Calculated properties

At the DFT (PBEsol) level, Te_Cl (next to 1 Ag) in Cs2AgAuCl6 [I4/mmm] (1 in 24) shows a M_tot per cell of 1 μB and a maximum spin magnetic moment on a single atom of 0.458 μB.
At the DFT (PBEsol) level, neutral Ca_Sn (13-fold site) in Ca2Au3Sn2 [C2/m] (42-atom cell, from the pure elements) shows a formation enthalpy of -0.28 eV.
At the PBEsol+DMFT level, V4AuAsN2 [P-6m2] shows a largest long-lived d-shell local moment in the paramagnetic state of 0.335 μB, a max. instantaneous d moment of 1.870 μB and a quasiparticle mass renormalisation of 1.336.
At the DFT (PBEsol) level, Rh2ZnPdBi8 [I4/mmm] shows a mean atomic volume of 25.4 Å³/atom.
At the DFT-LDA level, neutral Ga_P in Ga4Al2PAs5 [R3] (48-atom cell) shows a maximum spin magnetic moment on a single atom of 0.000 μB.
At the r2SCAN+SOC level, Sb_Ge in ordered Ge0.125Si0.875 [P-4m2] (1 in 4) shows a substitution energy of 1.05 eV.
According to r2SCAN meta-GGA, a neutral W interstitial in WP2 [C2/m] (36-atom cell) has an electronic DOS in a window of about ±0.4 eV centered on the Fermi energy of 0.346 states/eV per atom.
In experiments on EuB3O6 (C2/c), b = 8.033 Å (single crystal, single-crystal X-ray diffraction, on the paper's own axes). At the DFT (PBEsol) level, EuB3O6 [C2/c] shows a lattice parameter along the a axis of 9.732 Å, a unit-cell parameter b of 8.085 Å and a lattice parameter c of 6.273 Å.
In experiments on Sb2S3 (Pnma), the band gap is 1.62 eV. At the HSE06+D3(BJ) level, stibnite Sb2S3 [Pnma] shows a calculated maximum bandgap in the neighbourhood of the Fermi energy of 1.812 eV and a calculated energy gap between occupied and unoccupied states of 1.812 eV.
According to HSE06 hybrid DFT, Cd2OTe [I-42d] has a calculated energy gap of 0.46 eV.
At the HSE06 hybrid DFT level, neutral Au_Ga (4-fold site) in CaAuZnGa2 [Imm2] (25-atom cell) shows an electronic DOS in a window of about ±0.4 eV centered on the Fermi energy of 0.339 states/eV per atom.
At the DFT-LDA level, ordered In0.75Ga0.25Se0.5S0.5 [Pm] shows an effective mass of electrons of 0.10 m_e.
According to optB88-vdW, YLuInSc3Pd6 [Imm2] has an electronic DOS in a window of about ±0.4 eV centered on the Fermi energy of 0.608 states/eV per atom.
According to DFT-LDA, the (100) surface of Mg2AuGaSe4 [I-42m] (8.9 Å film) (remark: doubtful: it includes the strain energy of another functional's geometry) has a surface formation energy of 0.79 J m⁻².
At the DFT (PBEsol) level, B substituting for C (next to 6 V) in VTaCSi [P-3m1] (1 in 8) shows a substitution energy of 0.31 eV.
According to EV93, wolframite-type GaNbO4 (remark: doubtful) has a harmonic average of the effective mass of holes over crystal directions of 2.321 m_e.
According to r2SCAN meta-GGA, neutral V_Zn (site 2 of 3) in Mg4ScZn5 [P4/mmm] (40-atom cell) has an electronic DOS in a window of about ±0.4 eV centered on the Fermi energy of 0.395 states/eV per atom.
At the r2SCAN meta-GGA level, the (110) surface of Zr4RuRh [P4/mmm] (9.3 Å film) shows an average nearest-neighbour interatomic distance of 2.700 Å, a geometric slab thickness excluding atomic radii of 6.899 Å and a shortest interatomic distance of 2.677 Å.
According to PBE0-1/3, CsSnF3 [Pnma] has a calculated maximum bandgap in the neighbourhood of the Fermi energy of 6.027 eV and a calculated energy gap between occupied and unoccupied states of 6.027 eV.
According to r2SCAN meta-GGA, the (010) surface of Ca3Pd2Au [Cmmm] (7.4 Å film) has a surface formation energy of 0.83 J m⁻².
According to HSE06 hybrid DFT, the (11-20) surface of ordered Mg0.2Zn0.8S0.6Te0.4 [R3m] (8.0 Å film) has a calculated min. direct gap of 2.953 eV.
According to r2SCAN meta-GGA, the (100) surface of t-Na3SbS4 (10.6 Å film) has an electron affinity χ of 3.85 eV.
According to r2SCAN meta-GGA, F substituting for N in rock-salt MnN [Fm-3m] (1 in 16) (remark: not the ground state) has an electronic DOS in a window of about ±0.4 eV centered on the Fermi energy of 0.382 states/eV per atom, a spin polarization near the Fermi level of 41.09 %, a M_tot per cell of 60.72 μB and a maximum spin magnetic moment on a single atom of 3.555 μB.
According to r2SCAN meta-GGA, neutral V_In in Sr2InAs2 [Cc] (30-atom cell, from the pure elements) has a formation enthalpy of -0.37 eV.